Computed values

Calculations on Ag7Cu (C2/m) with PET-OMAD-S (machine-learned potential) (remark: without LO-TO splitting) yield a highest zone-center phonon frequency of 190 cm-1. Calculations on orthorhombic Ge₃Si₃C₂ (Pmm2, no. 25) (uniaxial strain ∥ [001]: -3.6%) with LDA yield a calculated band gap of 0.00 eV. Calculations on hexagonal SrTa₄O₁₁ (P6₃22, no. 182) with r²SCAN yield a lattice constant a of 6.274 Å, a lattice constant c of 12.38 Å, a density of 7.772 g/cm³, a mean distance to the nearest neighbour of 2.015 Å, a shortest distance from Sr to its first shell of neighbours of 2.530 Å and a longest distance from Sr to its first shell of neighbours of 2.671 Å. In experiments on it, a = 6.254, c = 12.332 Å (295 K, diffraction). With PBEsol+DMFT, we obtain for tetragonal CrFe₅Al₂ (I4/mmm, no. 139) (uniaxial strain ∥ [001]: +2.4%) a largest lasting moment of a d shell in the paramagnet of 1.767 μB and a largest instantaneous moment of a d shell of 2.308 μB.